Calculated properties

Compound; Symmetry; System; Functional; Result; measured
ordered Mg0.5Zn0.5Sn0.5Ge0.5O3; R3, rhombohedral; at 6 gigapascals; PBEsol; change in volume -3.415 %; -
titanium nickel phosphide (Ti4NiP); P4/mcc, tetragonal; (100) plane strained biaxially by -0.75%; PBEsol; volume 14.2 Å³/atom; -
tantalum vanadium oxide (Ta3VO10); Pm, monoclinic; at 5 gigapascals; r2SCANh; calculated smallest direct gap 2.742 eV; -
scandium indium gallium oxide (ScInGa2O6); Cm, monoclinic; +3% biaxial strain in (001), no Poisson relaxation; PBEsol; mean electron effective mass 0.29 m_e; -
MoReS2Se2; P-6m2, hexagonal; uniaxially strained by -0.75% along [11-20]; optB88-vdW; "density of states within about 0.2 eV of the Fermi level 0.459 states/eV per atom; energy relative to the unstrained cell 0.343 meV/atom; uniaxial stress, positive in tension -1.118 GPa"; -
ordered Ge0.5Si2.5N4; Pm, monoclinic; uniaxially strained by +1% along [010]; r2SCAN; "longest distance from N to its first shell of neighbours 1.831 Å; mean transverse strain -0.189 %"; -
AlB2-type ScB2; P6/mmm; +1% uniaxial strain along [11-20]; PBEsol; volume 9.9 Å³/atom; unstrained ScB2 (P6/mmm): volume 10.08 Å³/atom (diffraction)
tin oxide (SnO); Pmn21, orthorhombic; -; rev-vdW-DF2; volume 19.0 Å³/atom; SnO (P4/nmm): volume 18.13 Å³/atom (296 K, diffraction)
In2Ga4Se3S3; -; sheet; PBEsol; hole mass (harmonic mean over directions) 2.604 m_e; -
Ti2V2S7Se; Pm; -; PBE+D3(BJ); net magnetic moment 0.13 μB/atom; -
rutile GeO2; -; -; HSEsol; calculated smallest direct gap 3.041 eV; band gap 4.68 eV (rutile, 10 K, optical absorption)
TiCu intermetallic; R-3m, rhombohedral; -; revPBE; calculated band gap 0.00 eV; -
CuZr intermetallic; Cm, monoclinic; -; PBEsol; "density 7.608 g/cm³; mean distance to the nearest neighbour 2.618 Å; lattice constant a 6.399 Å; lattice constant b 8.158 Å; lattice constant c 5.387 Å; β of the conventional cell 106.0 °"; CuZr (amorphous, metallic glass): density 7.33 g/cm³
cesium gold copper chloride (CsAuCuCl3); Ama2, orthorhombic; uniaxially strained by +0.8% along [100]; PBE; "energy relative to the unstrained cell 0.084 meV/atom; uniaxial stress, positive in tension 0.102 GPa"; -
Li2H2SbCl; Pm, monoclinic; -; PBE; calculated smallest direct gap 0.774 eV; -
Ga3As2Sb; Cm; -; PBE; volume 25.8 Å³/atom; -
Ga4Al2P3As3; Cm, monoclinic; uniaxially strained by +1% along [010]; PBEsol; hole mass (harmonic mean over directions) 0.204 m_e; -
Li2CdSiO4; C2/m, monoclinic; -; PBEsol; "shortest distance from Si to its first shell of neighbours 1.764 Å; longest distance from Si to its first shell of neighbours 1.886 Å"; -
HfTiO4; Pmc21; -1.5% biaxial strain in the (100) plane; PBEsol; mean electron effective mass 1.51 m_e; -
magnesium zinc oxide (Mg2ZnO3); Pmmm, orthorhombic; at 4.5 gigapascals; HSE06@PBE; calculated smallest direct gap 4.722 eV; -
zinc-blende Si0.5Ge0.5; -; -; PBEsol; formation energy 0.02 eV/atom; -
Ag2CoSn intermetallic; Pmm2, orthorhombic; -; PW91; formation energy 0.25 eV/atom; -
niobium titanium carbide (NbTi3C4); Pmmm, orthorhombic; (001) plane strained biaxially by -2.4%; PET-OMAD-S (machine-learned potential); "energy relative to the unstrained cell 20.34 meV/atom; mean in-plane stress, positive in tension -13.98 GPa"; -
lanthanum lutetium aluminum oxide (La2LuAl3O9); Cmmm, orthorhombic; -; PBE; formation energy -3.21 eV/atom; -